Calculated properties

Be2CLi2S (P4mm) / GGA-PBE / a 3.301 angstrom / c-axis length 5.680 angstrom / crystallographic density Dx 2.038 g/cm³ / mean nearest-neighbor separation 2.082 angstrom
Mo2ReS3Se3, 2D form / MS2 (remark: doubtful) / work function 4.17 eV
ordered Zn0.5Cd0.5Te (P3m1), -0.75% uniaxial strain along [11-20] / GGA-PBE / hole effective mass (harmonic mean over directions) 0.218 m₀ / elastic strain energy 0.304 meV/atom / applied uniaxial stress (σ > 0 for tension) -0.333 GPa
galena (lead sulphide) (Fm-3m) / GGA-PBEsol / mean atomic volume 25.6 Å3/atom [measured: volume 25.98 Å³/atom (200 K, diffraction)]